Simulation summary

## TaSi2 (I4/mmm)
DFT-LDA results
volume: 14 Å³/atom
lab value: TaSi2 (P6422): volume = 14.47 Å³/atom (diffraction)

## boron monophosphide, sheet
PBEsol+D3(BJ) results
electron affinity: 4.3 eV